Calculated properties

Formula & Symmetry & Method & Mean atomic volume [Å³ per atom] & measured \\
\hline
kotulskite (PdTe) & P63/mmc & optB88-vdW & 23.0 & volume = 21.17 Å³/atom (diffraction) \\